* Rb5AgC2O6F2 (Pm): r2SCAN (remark: without LO-TO splitting) ω_max(Γ) 1469 cm⁻¹
* Ag3AlB8 (P6/mmm): MACE-MPA-0 (machine-learned potential) (remark: without LO-TO splitting) ω_max(Γ) 620 cm⁻¹
* Ba2SbH (P4/nmm): PET-MAD-S 1.6 (machine-learned potential) (remark: without LO-TO splitting) ω_max(Γ) 843 cm⁻¹
* ScNaTe2 (P-42_1m), lattice fixed to that of ScAgTe2: PBEsol (remark: without LO-TO splitting) ω_max(Γ) 281 cm⁻¹
* K3AlP2 (Ibam): PBEsol (remark: without LO-TO splitting) ω_max(Γ) 371 cm⁻¹
* CaLi (Pm-3m): HSE12s+SOC (remark: without LO-TO splitting) ω_max(Γ) 255 cm⁻¹
* YbPd2Si2 (I4/mmm): MACE-MPA-0 (machine-learned potential) (remark: without LO-TO splitting) ω_max(Γ) 365 cm⁻¹
* Sn3Si7 (I-4m2), at p = 1.5 GPa: PBEsol (remark: without LO-TO splitting) ω_max(Γ) 473 cm⁻¹
* HfGaAs (P4/nmm): PBEsol (remark: without LO-TO splitting) ω_max(Γ) 221 cm⁻¹
* PdSnSeS2 (C2/m): rVV10 (remark: without LO-TO splitting) ω_max(Γ) 341 cm⁻¹
* In6As5Sb (P3m1): GFN1-xTB (tight binding) (remark: without LO-TO splitting) ω_max(Γ) 241 cm⁻¹
* Hf3S (R-3c): PBEsol (remark: without LO-TO splitting) ω_max(Γ) 427 cm⁻¹
* NaBa2AgBr6 (R3): r2SCAN+D3(BJ)-ATM (remark: without LO-TO splitting) ω_max(Γ) 174 cm⁻¹
* Ta2NbRh9 (P-3m1): r2SCAN (remark: without LO-TO splitting) ω_max(Γ) 258 cm⁻¹
* SrSc2TiO6 (P-3m1): PBEsol (remark: without LO-TO splitting) ω_max(Γ) 787 cm⁻¹
* TaW2VP4 (P-6m2): PET-OMat-S (machine-learned potential) (remark: without LO-TO splitting) ω_max(Γ) 420 cm⁻¹
* Cl (P2_1/c): r2SCAN+D3(BJ) (remark: without LO-TO splitting) ω_max(Γ) 494 cm⁻¹; vs expt.: Cl (Cmce): highest zone-centre phonon 539 cm⁻¹ (Raman spectroscopy)
* Be2Si2PSb3 (C2): PBEsol (remark: without LO-TO splitting) ω_max(Γ) 571 cm⁻¹
* MgScTi (P3m1): HSE12 (remark: without LO-TO splitting) ω_max(Γ) 264 cm⁻¹
* BaIr2Sn2 (I4/mmm): PBEsol (remark: without LO-TO splitting) ω_max(Γ) 207 cm⁻¹
* MgLaNi2P2 (P-3m1), -1.5% biaxial strain in the (11-20) plane: HSE06 (remark: without LO-TO splitting) ω_max(Γ) 342 cm⁻¹
* LiMn3S4F2 (P-3m1), +2% uniaxial strain along [11-20]: r2SCAN+rVV10 (remark: without LO-TO splitting) ω_max(Γ) 379 cm⁻¹
* InGa2Sb3 (C2221): PET-OMat-S (machine-learned potential) (remark: without LO-TO splitting) ω_max(Γ) 201 cm⁻¹
* Mg2Pb2S3Se (R3m): PBEsol (remark: without LO-TO splitting) ω_max(Γ) 332 cm⁻¹